DFT results

Within LDA, hexagonal Au3CoIn3Pd2 (P-62m, hexagonal) (at 5 gigapascals) is found to have a magnetic moment of 0.15 μB/atom. trigonal CsF6MnV (P-31c, trigonal) was studied in HSE06, where its magnetic moment equals 0.78 μB/atom. As measured, CrTe2 (P-3m1) has a saturation moment per atom of 0.5667 μB. Within HSE06, monoclinic CrTe2 (C2/m, monoclinic) (parallel magnetic moments) is found to have a magnetic moment of 0.88 μB/atom. Within r²SCAN, rhombohedral GaMn3Se8V (R3m, rhombohedral) (ε_biax = +0.5% in the (0001) plane) (remark: doubtful) is found to have a magnetic moment of 0.54 μB/atom.